Task: estimate the HSE06 result for Pb4SnSe3Te2 [R3m].
Answer: calculated band gap Eg 0.7 eV

Q: What does HSE06+D3(BJ) give for white P [P-1]?
A: The volume per atom is 23 Å³ per atom.
In experiments on it, the volume is 26.47 Å³/atom (158 K, diffraction).

Task: estimate the PBEsol result for AlN3Sc2 [P-3m1] (+1.6% (0001) biaxial strain) (remark: without LO-TO splitting).
Answer: maximum zone-center phonon frequency (no LO-TO splitting) 681 1/cm

Task: estimate the r2SCAN+rVV10 result for In4GaPAs4 [Imm2].
Answer: volume per atom 26 Å³ per atom

Q: What does LDA give for Cs2KRbSeS [I212121]?
A: The volume per atom is 40 Å³ per atom.

Task: estimate the B3PW91 result for LiScSe2 [R-3m].
Answer: calculated band gap Eg 2.4 eV

Q: What does r²SCAN give for In2AsSb [R3m]?
A: The lowest q = 0 optical phonon frequency ν_opt (minus sign if imaginary) is 30.10 1/cm.

Q: What does PBEsol give for BaCdOPo [P63mc] (+1.5% biaxial strain in the (10-10) plane) (remark: without LO-TO splitting)?
A: The maximum zone-center phonon frequency (no LO-TO splitting) is 477 1/cm.

Task: estimate the MS1 result for Mg4SnTe5 [Immm].
Answer: enthalpy of formation -0.7 eV per atom

Task: estimate the r²SCAN result for Nb2W3 [R-3m] (remark: without LO-TO splitting).
Answer: maximum zone-center phonon frequency (no LO-TO splitting) 259 1/cm

Task: estimate the HSE06 result for MoSi2Zr3 [Fmm2].
Answer: volume per atom 18 Å³ per atom

Q: What does MACE-MPA-0+D3(BJ) (machine-learned potential) give for AlGaSSe [P3m1]?
A: The volume per atom is 23 Å³ per atom.

Task: estimate the r²SCAN result for NiP2 [Pnnm] (constrained to the NiAs2 lattice).
Answer: mean nearest-neighbour (NN) spacing 2.297 angstrom and average P-site bond length (4 nearest neighbors) 2.362 angstrom

Q: What does LDA give for Al5P2AsN2 [I-4m2]?
A: The volume per atom is 16 Å³ per atom.

Q: What does r²SCAN give for Lu2O7Ti2 [C2/m] (uniaxial strain ε = -1.5% along [001]) (remark: without LO-TO splitting)?
A: The maximum zone-center phonon frequency (no LO-TO splitting) is 863 1/cm.

Q: What does HSE06 give for Ag5Zn [P-6m2]?
A: The lowest q = 0 optical phonon frequency ν_opt (minus sign if imaginary) is 37.91 1/cm.